Simulation summary

Formula  Symmetry  Method  Average volume per atom [Å³/atom]  experiment
chalcopyrite CuAlS2  -  MACE-MPA-0 (machine-learned potential)  18.8  volume 18.57 Å³/atom (diffraction)
PbSnSe2  R-3m  DFT (PBEsol)  27.4  -
Cd3S2Se  No. 164  PET-OMAD-S (machine-learned potential)  20.6  -
Cd8S4Se3Te  No. 6  PET-OMAD-S (machine-learned potential)  27.1  -